{"compound": "body-centered cubic cobalt", "experiment": "Co (Im-3m): ordered moment = 1.7 μB (film, for Co)", "method": "r2SCAN", "density of states within about 0.2 eV of the Fermi level [states/eV per atom]": 0.939, "mean Fermi velocity [10⁵ m/s]": 5.011, "spin polarisation near the Fermi level [%]": -72.01, "largest spin moment on one atom [μB]": 2.000}
{"compound": "C2InScZn", "space_group": "P-4m2", "method": "r2SCAN", "calculated smallest direct gap [eV]": 0.879}
{"compound": "MoO6Te", "space_group": "P4/mmm", "method": "WC", "remark": "doubtful", "density of states within about 0.2 eV of the Fermi level [states/eV per atom]": 0.124}
{"compound": "NiRu2", "space_group": "P-3m1", "method": "PBEsol", "formation energy [eV per atom]": 0.15}
{"compound": "Cu3GeO4", "space_group": "Cm", "system": "on the lattice of Sn3GeO4", "method": "rev-vdW-DF2", "mean distance to the nearest neighbour [Å]": 1.889, "mean distance from the Cu site to its 4 nearest neighbours [Å]": 2.087}
{"compound": "NbO8Ru3", "space_group": "Cmmm", "method": "PBE", "density of states within about 0.4 eV of the Fermi level [states/eV per atom]": 0.539}
{"compound": "TiMoRu2", "space_group": "P4/mmm", "method": "MACE-MPA-0 (machine-learned potential)", "formation energy [eV per atom]": -0.29}
{"compound": "I6PbSnTl2", "space_group": "P4/m", "method": "PET-OMAD-S (machine-learned potential)", "volume [Å³ per atom]": 42.8}
{"compound": "Au5Ba", "space_group": "P6/mmm", "system": "[1-100] axis strained uniaxially by +1.5%", "method": "rSCAN", "remark": "doubtful: the k-mesh, or the interpolation on it, may be too coarse", "density of states within about 0.2 eV of the Fermi level [states/eV per atom]": 0.445}
{"compound": "FeInNP", "space_group": "Pmm2", "system": "+3% (001) biaxial strain", "method": "r2SCAN", "calculated band gap [eV]": 0.00}
{"compound": "niobium dioxide", "space_group": "I4_1/amd", "system": "at p = 6 GPa", "experiment": "NbO2 (I41/a) at ambient pressure: band gap = 0.88 eV", "method": "r2SCAN", "calculated band gap [eV]": 0.00}
{"compound": "tetradymite-type Sb2SeTe2", "space_group": "R-3m", "method": "LDA", "remark": "doubtful: it includes the strain energy of another functional's geometry", "formation energy [eV per atom]": -0.17}
{"compound": "F6FeLiRb2", "space_group": "P-3m1", "method": "PBE", "net magnetic moment [μB per atom]": 0.50}
{"compound": "ordered W0.25Mo0.75S1.5Se0.5", "space_group": "Pm", "method": "GLLB-SC", "remark": "doubtful", "mean electron effective mass [electron masses]": 0.68}
{"compound": "CSiSnTa", "space_group": "Pmm2", "system": "-1.5% axial strain along [001] at fixed cross-section", "method": "PBE", "remark": "doubtful", "mean Fermi velocity [10⁵ m/s]": 3.040}
{"compound": "In2Si2Sr", "space_group": "I4/mmm", "method": "PET-OMat-S (machine-learned potential)", "remark": "without LO-TO splitting", "highest zone-center phonon frequency [cm⁻¹]": 371}
{"compound": "Co2Si10Sr11", "space_group": "C2/m", "method": "PBE", "lattice constant a [Å]": 19.41, "lattice constant b [Å]": 4.628, "lattice constant c [Å]": 14.50, "β of the conventional cell [°]": 110.6}
{"compound": "luberoite (Pt5Se4)", "system": "(001) biaxial strain, ε∥ = -4.5%, ε⊥ = 0", "method": "r2SCAN", "density of states within about 0.4 eV of the Fermi level [states/eV per atom]": 0.265, "energy relative to the unstrained cell [meV/atom]": 94.52, "mean in-plane stress, positive in tension [GPa]": -20.09}
{"compound": "ordered Ga0.5Al1.5O3", "space_group": "R3", "method": "PBE", "lattice constant a [Å]": 4.871, "lattice constant c [Å]": 13.24, "density [g/cm³]": 4.515, "mean distance to the nearest neighbour [Å]": 1.887}
{"compound": "CoO2Zn", "space_group": "Cm", "method": "PBE", "remark": "doubtful: it includes the strain energy of another functional's geometry", "formation energy [eV per atom]": -1.07}
{"compound": "cuprous oxide", "space_group": "Pn-3m", "system": "[111] axis strained uniaxially by +3%", "experiment": "unstrained Cu2O (Pn-3m): band gap = 2.17 eV", "method": "PBEsol", "calculated band gap [eV]": 0.49}
{"compound": "Co2Fe5Ni3", "space_group": "P4/mmm", "method": "PBE", "lattice constant a [Å]": 2.532, "lattice constant c [Å]": 17.70, "density [g/cm³]": 8.390, "mean distance to the nearest neighbour [Å]": 2.515}
{"compound": "Al3O6Sc", "space_group": "R3", "method": "PBEsol", "hole mass (harmonic mean over directions) [m_e]": 1.181}
{"compound": "ordered AgGaSe0.5S1.5", "space_group": "P1", "method": "PBEsol", "volume [Å³ per atom]": 21.7}